Simulation summary

PBEsol predicts that AlAs has a formation energy per atom of -0.4 eV atom⁻¹. As measured, AlAs (F-43m) has a formation enthalpy of -27.8 kcal/mol, or -0.603 eV/atom (298 K).
rev-vdW-DF2 gives La3S4 (space group I-43d) a formation energy per atom of -2.3 eV atom⁻¹. Measurements on it find a formation enthalpy of -401 kcal/mol, or -2.48 eV/atom (298 K).
HSE06+D3 gives CeRu₄Sb₁₂ (space group Im-3, no. 204) a formation energy per atom of -0.6 eV atom⁻¹.
LAK predicts that InBr (space group No. 63) has a formation energy per atom of -0.9 eV atom⁻¹. In the lab, InBr (Cmcm) shows a formation enthalpy of -175.3 kJ/mol, or -0.9084 eV/atom (298.15 K).
r²SCAN0 gives Y$_2$Mo$_4$O$_{15}$ (space group No. 14) a formation energy per atom of -2.6 eV atom⁻¹.
BLYP predicts that CaMn$_2$O$_4$ marokite has a formation energy per atom of -2.3 eV atom⁻¹.
r²SCANh gives PrNi5 (space group P6/mmm) a formation energy per atom of -0.2 eV atom⁻¹. Experimentally, PrNi5 (P6/mmm) has a formation enthalpy of -160.6 kJ/mol (CaCu5 type).
SCAN gives ilmenite-type MnTiO$_3$ a formation energy per atom of -2.8 eV atom⁻¹. In the lab, MnTiO3 (R-3) shows a formation enthalpy of -1355.6 kJ/mol (298 K).
MS2 gives UB2 (space group P6/mmm) a formation energy per atom of -0.5 eV atom⁻¹. In the lab, it shows a formation enthalpy of -161.5 kJ/mol, or -0.5579 eV/atom (298 K).
r²SCAN+D4 predicts that Zn2PN3 (space group Cmc21) has a formation energy per atom of -0.6 eV atom⁻¹.
BEEF-vdW, with its ensemble's spread gives ScAu2 (space group I4/mmm) a formation energy per atom of -0.8 eV atom⁻¹. Measurements on it find a formation enthalpy of -250.2 kJ/mol (high-temperature direct synthesis calorimetry).
revPBE predicts that CrF$_3$ (space group No. 167) has a formation energy per atom of -2.6 eV atom⁻¹. In experiments on it, the formation enthalpy is -265.2 kcal/mol (298 K).